NF3 (space group P-3), (01-11) surface by r2SCAN+rVV10 (remark: perhaps lowered by a distortion) → γ_surf 0.06 J m⁻²
ZnRu₂O₄ (space group Fd3̄m), double counting: following, bands: r2scan, kelvin: 600 by r2SCAN+DMFT at 600 K, paramagnetic, with an assumed rate for phonons → ρ_DMFT(600 K) 476 micro-ohm cm, S (DMFT, 600 K) 82 μV K⁻¹
CaPtHf₂O₆ (space group Cmmm) by r2SCAN+rVV10 → volume per atom 12.8 A^3/atom
ScS (space group P63/mmc) by r²SCAN → volume per atom 18.0 A^3/atom; vs lab value: ScS (Fm-3m): volume = 17.23 Å³/atom (diffraction)